First-principles data

Compound  Space group  System  Theory  Calculated band gap [eV]  lab value
SnPb5Si2  #38  -  vdW-DF2  0.00  -
strontium pyrotantalate (Sr2Ta2O7)  #63  +1.12% shear strain between [100] and [001]  GW (G0W0@PBEsol)  4.66  unstrained Sr2Ta2O7 (Cmcm): band gap 4.6 eV
Ni2AuGa  P4/mmm  -1.2% biaxial strain in the (001) plane  PBEsol+DMFT  0.00  -
SrPbSe2  #166  -  RS-DDH  2.13  -
Ba4CuAuO4Cl2  C2/m  -  PBEsol+D3(BJ)  2.01  -
C2BiO3  #12  -0.8% biaxial strain in the (100) plane  evGW@r2SCAN  4.65  -
InAl4P4Sb  R3m  +3% uniaxial strain along [11-20], other dimensions held  M08-HX  2.79  -
Mg4HfAg  #123  -  LDA  0.00  -
Ti4C3  #12  -  HSE06  0.00  -
BiSbGeO5  #8  +0.8% uniaxial strain along [001]  r2SCAN0  4.72  -
InScAl3N5  #160  on the lattice of InGaAl3N5  optB88-vdW  1.85  -
HfNiGe  P63mc  -  PBEsol+DMFT  0.00  -
half-Heusler MgPtSb  F-43m  -0.5% biaxial strain in the (110) plane  HSE06  0.00  -
VRuCoSi3  #160  -  LDA  0.00  -
RbK2ReO4  #82  at 15 GPa  HSE06  3.74  -
LiZn2InO4  #121  -  HSE06  2.67  -